When tetragonal ordered SrZr0.5Hf0.5O3 (I4/m) is calculated with DFT (LDA), the computed band gap is 3.82 eV.
When trigonal Sc2InN3 (scandium indium nitride) (P-3m1) (-2% biaxial strain parallel to (10-10)) is calculated with DFT (r2SCAN), the computed band gap is 1.13 eV.
We ran DFT-PBEsol on RbSrBr2I (P4/mmm) and found that its computed band gap is 3.61 eV.
We ran DFT (r2SCAN) on tetragonal hafnium germanate (P-4m2) and found that its computed band gap is 1.75 eV.
When rhombohedral BaTiO3 (R3m) (-2% uniaxial strain along [0001]) is calculated with hybrid DFT (HSE06), the computed band gap is 3.81 eV. Experimentally, unstrained BaTiO3 (P4mm) has a band gap of 3.1 eV (powder, diffuse reflectance).
We ran SCAN on diamond-cubic Ge (Fd-3m) (remark: doubtful: the gap is so narrow that the bands may be crossed or inverted) and found that its computed band gap is 0.14 eV.
When monoclinic ordered Ta0.5Nb0.5As0.25P0.75 (C2) (+1% uniaxial strain parallel to [100]) is calculated with DFT (LDA), the computed band gap is 0.00 eV.
When Ta3VO10 (Pm) (-1% biaxial strain in the (001) plane) is calculated with PBE0, the computed band gap is 3.57 eV.
When tetragonal ordered Cd0.5Zn0.5Se (P-4m2) is calculated with GW (G0W0 from PBEsol), the computed band gap is 1.53 eV. In experiments on Cd0.5Zn0.5Se (alloy, F-43m), the band gap is 2.1 eV (experimental value quoted from Adachi's 2009 compilation).
When orthorhombic lead zirconate (Pnma) is calculated with hybrid DFT (HSE06), the computed band gap is 3.75 eV.
We ran HSE06@PBE on tetragonal ordered HfGe0.5Si0.5O4 (I-4) (+1.6% biaxial strain in (001), no Poisson relaxation) and found that its computed band gap is 6.33 eV.
We ran DFT-PBEsol on trigonal HfTi2W3N6 (hafnium titanium tungsten nitride) (P3m1) (-1% biaxial strain parallel to (0001)) and found that its computed band gap is 0.00 eV.